Simulation summary

formula; symmetry; case; method; remark; volume [Å^3/atom]; measured
TiNbRu4; F-43m; -; DFT-PBEsol; -; 15.0; -
Zn2GeSiN4; P2_1; -; PET-OMat-S (machine-learned potential); -; 11.1; -
Ba2SrSeO6; Fm-3m; -; DFT (r2SCAN); -; 14.8; -
LaZn2; Imma; -0.8% biaxial strain in the (001) plane; PET-OMAD-S (machine-learned potential); doubtful: it relaxed to a cell whose proportions differ from the given one's by over 8%; 20.0; unstrained LaZn2 (Imma): volume = 23.00 Å³/atom (diffraction)
rock-salt RbCl; Fm-3m; -; LAK; -; 35.2; volume = 35.60 Å³/atom (diffraction)
SnZrO3; R3m; -; DFT-PBEsol; -; 14.5; -
Ta5NbC6; Pmmm; -1.5% biaxial strain in the (001) plane; CHGNet 0.3.0 (machine-learned potential); -; 11.2; -
GeSc2SeTe3; Imm2; -2.4% biaxial strain in the (001) plane; DFT-PBE; -; 27.2; -
WVS2Se2; P-6m2; -1% uniaxial strain along [1-100]; PBE+D3(BJ); -; 18.0; -
AgAlO2; R-3m; -; DFT-PBEsol; -; 10.4; AgAlO2 (P63/mmc): volume = 11.09 Å³/atom (diffraction)
SiO2; I41/amd; -; vdW-DF-C09; -; 8.8; SiO2 (P3121): volume = 12.56 Å³/atom (diffraction)
BaMnSb2; I4/mmm; at 2 GPa; DFT-PBEsol; -; 27.6; BaMnSb2 (I4/mmm) at ambient pressure: volume = 31.22 Å³/atom (diffraction)
Sr2Mn2O5; P4/mmm; started as P4/mmm; CHGNet 0.3.0 (machine-learned potential); not the ground state; 13.4; Sr2Mn2O5 (Pbam): volume = 12.58 Å³/atom (diffraction)
CsRbSn2Br6; P4/mmm; +2% biaxial strain in the (100) plane; DFT-PBE; -; 42.4; -
Na2TaNbO6; Amm2; +2.4% uniaxial strain along [010]; DFT-PBE; -; 12.8; -
AlAsO4; P3121; -; PET-OMat-S (machine-learned potential); -; 14.6; volume = 13.66 Å³/atom (diffraction)
Sr2TiTaO6; P4/mmm; -3% uniaxial strain along [100]; WC; -; 12.3; -
Ge2Si; P3m1; +4.5% biaxial strain in the (0001) plane; DFT-PBEsol; -; 23.5; -
LiInV2O7; C2; -; PBE+U; -; 13.9; -
rhombohedral GeTe; -; -1.2% uniaxial strain along [0001]; PET-MAD-S 1.6 (machine-learned potential); -; 27.6; unstrained GeTe (Fm-3m): volume = 27.16 Å³/atom (diffraction)
w-BN; P6_3mc; -; PET-OMat-S (machine-learned potential); -; 6.0; BN (F-43m): volume = 5.91 Å³/atom (diffraction)
Mn4O5; Cmcm; -; MACE-MPA-0 (machine-learned potential); not the ground state; 11.1; -
CsCl-type AgBr; -; -; r²SCAN+D3(BJ)+SOC; -; 22.1; AgBr (Fm-3m): volume = 24.04 Å³/atom (diffraction)
Ti2Si3C5; P3m1; +1% uniaxial strain along [0001]; DFT-PBEsol; -; 11.4; -
fluorite-type BaF2; -; -; DFT-PBE; -; 20.6; volume = 19.86 Å³/atom (diffraction)
Ba2ZrSnO6; P4/mmm; +1.2% biaxial strain in the (001) plane; DFT-PBEsol; -; 14.6; -
Ba2YCu3O8; P4/mmm; -1% biaxial strain in the (001) plane; PET-OMat-S (machine-learned potential); -; 12.6; -
IrSe2; P-3m1; -; rev-vdW-DF2; -; 20.2; IrSe2 (Pnma): volume = 19.35 Å³/atom (diffraction)
SrTiO3; Amm2; +1.5% uniaxial strain along [001]; rigid-ion Morse (force field); doubtful; 12.2; unstrained SrTiO3 (Pm-3m): volume = 11.91 Å³/atom (diffraction)
Fe5Pt2Ni3; P2/m; at 4 GPa; DFT-PBEsol; -; 11.7; -
In4Al2NSb5; P3m1; -; DFT-PBEsol; -; 29.5; -
rock-salt GdN; -; -; r²SCAN+D3(BJ); -; 15.2; volume = 15.62 Å³/atom (diffraction)